DFT results

* rock-salt BaSe (space group Fm-3m): SevenNet-l3i5 (machine-learned potential) V/N 37.4 Å³ per atom; vs observed: volume = 35.94 Å³/atom (diffraction)
* CuGa2SiN4 (space group P-6m2): PET-OMAD-S (machine-learned potential) V/N 10.3 Å³ per atom
* Ga4N3As (space group Cm): PET-OMAD-S (machine-learned potential) V/N 13.8 Å³ per atom
* rock salt HfN: r2SCAN meta-GGA V/N 11.6 Å³ per atom; vs observed: volume = 11.53 Å³/atom (diffraction)
* Sb2SeSI2 (space group Pmc2_1): PET-OMat-S+D3(BJ) (machine-learned potential) V/N 29.9 Å³ per atom
* ordered Sc0.75Al0.25N (space group R-3m): PET-OMat-S (machine-learned potential) V/N 10.8 Å³ per atom
* CuZnSSe (space group P3m1): DFT (PBE) V/N 20.6 Å³ per atom
* ordered Sn0.375Si0.625 (space group Amm2): DFT-LDA V/N 24.0 Å³ per atom
* Sb2Te3 (space group Pnma): PET-OMat-S+D3(BJ) (machine-learned potential) V/N 31.8 Å³ per atom; vs observed: Sb2Te3 (R-3m): volume = 31.97 Å³/atom (302 K, diffraction)
* Pt2Si (space group P-62m): PET-OMAD-S (machine-learned potential) V/N 14.3 Å³ per atom; vs observed: Pt2Si (I4/mmm): volume = 15.49 Å³/atom (diffraction)
* K3Pb (space group Pm-3m): MACE-MPA-0 (machine-learned potential) V/N 47.6 Å³ per atom
* Nb3WC4 (space group Pm-3m): DFT-LDA V/N 10.7 Å³ per atom
* NiPdGe (space group P-62m): DFT (PBEsol) V/N 13.2 Å³ per atom
* YSc5N6 (space group C2/m): PET-OMAD-S (machine-learned potential) V/N 11.7 Å³ per atom
* In6Al4As8SbP (space group P1): DFT (PBEsol) V/N 26.2 Å³ per atom
* ordered Sc0.5Ga0.5N (space group P3m1): DFT (PBE) V/N 13.2 Å³ per atom